DFT results

Within r²SCAN, the (100) surface of VHfTaO₆ (space group P4₂nm, No. 102) (7.1 Å thick) is found to have a valence band maximum below the vacuum level of 5.35 eV.
Within HSE12+SOC, the (010) surface of In3Al2P5 (space group C2/m) (3.7 Å film) is found to have a calculated min. direct gap of 0.915 eV. Measurements on In3Al2P5 (alloy, P63mc) find a band gap of 2.23 eV (nanostructure, 300 K, photoluminescence).